Computed values

- LaYBiSc3O9 (space group Cm, #8): PBEsol (remark: doubtful) directionally averaged hole effective mass (harmonic mean) 2.512 m₀
- fluorite calcium fluoride, substitutional Cr on the Ca site, substituted fraction x = 1/8: r2SCAN total magnetization of the cell 4 μ_B, maximum local spin moment 3.444 μ_B
- Y3PSe2, (10-10) surface slab, ~14 Å slab cut parallel to the {211} planes of the cubic parent structure: r2SCAN WF 3.38 eV
- TiSn4S5Se5 (space group P3m1, #156), substitutional Br on the Se site (site 3 of 5), substituted fraction x = 1/15: HSE06+D3(BJ) calculated largest spacing between adjacent energy levels near the Fermi level 0.612 eV, calculated electronic gap between occupied and empty levels 0.000 eV
- Sr2AsI (space group R-3m), (11-20) surface, 13.7 Å film: HSE06 mean nearest-neighbour distance 3.121 Å, film thickness t from the outermost nuclear positions 11.49 Å, shortest interatomic distance d_min 2.953 Å
- barium ruthenium platinum oxide (BaRuPtO6) (space group P312, #149), (11-20) face, 10.5 Å thick film: PBEsol electron affinity χ 5.46 eV
- Y2AgSe (space group Cmcm), (001) surface, 8.3 Å film: PBEsol WF 3.33 eV
- cesium hexachlorocerate(IV) (space group P-3m1, #164): HSE06 average volume per atom 34.6 Å^3/atom [expt.: volume = 32.48 Å³/atom (diffraction)]
- intermetallic Pt2Al3 (space group P-3m1, #164), substitutional Ta on the Pt site, substituted fraction x = 1/18: vdW-DF2 electronic density of states near the Fermi level (within about 0.4 eV) 0.284 states/eV per atom
- calcium gold silicide (CaAu2Si2), (100) surface slab, around 11 angstroms thick, outermost gold swapped out for silver: r2SCAN electronic density of states near the Fermi level (within about 0.2 eV) 0.356 states/eV per atom
- intermetallic Mg6IrPd2 (space group P-3m1, #164): r2SCAN+SOC average volume per atom 17.1 Å^3/atom
- TaWS3Se (space group Pm, #6), neutral H at an interstitial site, periodic cell with 24 atoms: rVV10 electronic density of states near the Fermi level (within about 0.4 eV) 0.398 states/eV per atom
- rubidium hafnium chloride(10-11) slab (space group R-3, #148), 11.6 Å thick film: MS-PBEl valence band maximum below the vacuum level 7.05 eV
- intermetallic Pt5Ni4(001) slab (space group C2/m, #12), 7.6 Å thick film: PBEsol WF 5.04 eV
- Sr2Y2Cu2SeSTe4 (space group Amm2, #38): vdW-DF3-opt2 (remark: doubtful: it includes the strain energy of another functional's geometry) E_form -1.39 eV per atom
- Hf6Ir5Rh (space group P-1), neutral Hf interstitial, 24-atom cell, from the pure elements: HSE06 (remark: doubtful: it includes the strain energy of another functional's geometry) E_form 5.90 eV
- sodium bismuth indium selenide (Na2BiInSe4) (space group P2/m, #10), neutral Bi-on-Na antisite (site 1 of 2), 32-atom host supercell, chemical potentials taken from the elemental phases: HSE06 (remark: doubtful: it includes the strain energy of another functional's geometry) E_form 2.90 eV
- intermetallic WPtCu(100) slab (space group P4/nmm, #129), 4.1 Å thick film: LDA (remark: doubtful: it includes the strain energy of another functional's geometry) surface energy σ 2.88 J/m2
- Zr4CO (space group Pnc2), neutral Zr vacancy (next to 1 C and 2 O), 24-atom cell: AM05 electronic density of states near the Fermi level (within about 0.4 eV) 0.746 states/eV per atom
- GeBiTe3 (space group P2_1/m, #11), freestanding sheet, layer count 1: LDA (remark: doubtful) electronic density of states near the Fermi level (within about 0.2 eV) 0.564 states/eV per atom
- Ga3AlN2As2 (space group P3m1, #156): LDA electronic density of states near the Fermi level (within about 0.4 eV) 0.134 states/eV per atom
- intermetallic La2RuZn4 (space group P4/nmm, #129): PET-OMat-S (machine-learned potential) bulk modulus K 74 GPa
- titanium platinum selenide (TiPtSe4) (space group C2/m, #12), freestanding sheet, 2 monolayers: SOGGA valence band maximum below the vacuum level 5.23 eV
- La4Bi2AsN2 (space group C2/m, #12): HSE06 (remark: doubtful) electronic density of states near the Fermi level (within about 0.2 eV) 0.212 states/eV per atom
- intermetallic TiPd(110) slab (space group P4/mmm, #123), 21.7 Å thick film: MACE-MPA-0 (machine-learned potential) surface energy σ 1.73 J/m2
- Pd3AuCu (space group C2/c): BLYP electronic density of states near the Fermi level (within about 0.2 eV) 0.992 states/eV per atom
- barium iridium gallium oxide (BaIrGaO6) (space group P312, #149), (11-20) face, 5.2 Å thick film: HSE06 electron affinity χ 4.77 eV
- CdVO3 (space group Pnma), (100) surface, 7.1 Å film: r2SCAN maximum local spin moment 0.780 μ_B
- magnesium zinc oxide (Mg3ZnO4) (space group Imm2, #44), (100) face, 8.7 Å thick film: HSE06 surface energy σ 1.21 J/m2
- intermetallic Ti2Ru (space group Cmcm, #63): r2SCAN-L (remark: doubtful: it includes the strain energy of another functional's geometry) E_form -0.54 eV per atom
- tantalum molybdenum rhenium sulfide (TaMoReS6), neutral missing S atom (next to 1 Re and 2 Ta) in a sheet, periodic cell with 27 atoms: HSE06 calculated largest spacing between adjacent energy levels near the Fermi level 1.525 eV, calculated electronic gap between occupied and empty levels 1.525 eV
- aluminum gallium selenide (AlGa2Se3) (space group P-1, #2): HSE06+D3(BJ) directionally averaged hole effective mass (harmonic mean) 0.325 m₀, arithmetic mean of the Voigt and Reuss shear moduli 22.49 GPa, Young's modulus (Voigt–Reuss–Hill average) 56.02 GPa, maximum zone-centre phonon frequency ω_max of the modelled cell 406.0 cm-1, energy of mixing ΔE_mix (reference states: GaSe and AlSe, both in space group R-3m) -10.78 meV/atom, isotropic Poisson ratio (VRH) 0.245